First-principles data

PBEsol gives Ba2MnB2O6 (space group C2/m) (spins alternating (010) planes) a max. atomic spin moment m<sub>s</sub> of 4.108 μ_B and an energy relative to the FM-initialized state of -8.72 meV per Mn atom.
PBEsol+DMFT predicts that Sn<sub>2</sub>TiIn<sub>3</sub>O<sub>6</sub> (space group C2/m) (C2/m-type order, 67% pairs of dissimilar atoms) has a largest lasting magnetic moment of any d shell in the paramagnetic regime of 0.579 μ_B, a largest unscreened (instantaneous) d-shell local moment of 1.437 μ_B and an effective mass enhancement of 1.790.
r2SCAN+D3(BJ) predicts that C3H12AlN (space group R3m) (remark: doubtful) has a m<sub>h</sub>* (harmonic average over directions) of 3.376 m_e.
PBEsol gives PbSi<sub>5</sub>Ge<sub>6</sub> (space group C222) a volume of 22.8 Å³ per atom.
PBEsol predicts that In<sub>3</sub>AgNiRh (space group Amm2) (-1% biaxial strain parallel to (001)) has a DOS near E<sub>F</sub> (about ±0.2 eV) of 0.420 states/eV per atom and a direction-averaged in-plane stress σ<sub>ip</sub> (positive for tension) of -2.071 GPa.
HSE06 gives Mg<sub>4</sub>CdO<sub>5</sub> (space group I4/mmm) a calculated minimum direct band gap of 4.506 eV.
HSE06 gives In<sub>2</sub>Li<sub>2</sub>SiS<sub>6</sub> (space group Cc) a calculated band gap of 3.30 eV. Experimentally, it has a band gap of 3.61 eV (powder).
HSE06 gives Cr<sub>2</sub>MnSiSe<sub>6</sub> (space group R3) (+1% biaxial strain parallel to (0001)) a (0001) out-of-plane strain of -0.822 %.
HSE06 gives Mo<sub>3</sub>Ti<sub>2</sub>Ta (space group I4/mmm) an E<sub>f</sub> of -0.02 eV atom⁻¹.
SOGGA predicts that AlNiLa (space group C2/m) (sheared by +2.25% between the [010] and [100] axes) has a DOS near E<sub>F</sub> (about ±0.2 eV) of 0.519 states/eV per atom.
PBEsol gives Rb$_{2}$LiAsF$_{6}$ (space group Fm$\bar{3}$m) a calculated band gap of 4.54 eV.
HSE06 gives ZrPtSi (space group P63mc) (remark: doubtful: it includes the strain energy of another functional's geometry) an E<sub>f</sub> of -1.23 eV atom⁻¹.